Simulation summary

In the lab, MnTe (P63/mmc) shows a volume of 25.20 Å³/atom (diffraction).
Q: What does r2SCAN meta-GGA give for zinc-blende manganese(II) telluride?
A: The average volume per atom is 31.4 Å^3/atom.

Task: estimate the r2SCAN meta-GGA result for ordered MgAl2Te1.5S2.5 (P1, No. 1).
Answer: formation energy from the elements -1.10 eV per atom

Task: estimate the r2SCAN meta-GGA result for ordered Sr0.5Ca0.5F2 (Pnma, No. 62).
Answer: average volume per atom 13.8 Å^3/atom

Task: estimate the r2SCAN meta-GGA result for LiSrInAs2 (I-4m2, No. 119).
Answer: net magnetization 0.00 Bohr magnetons per atom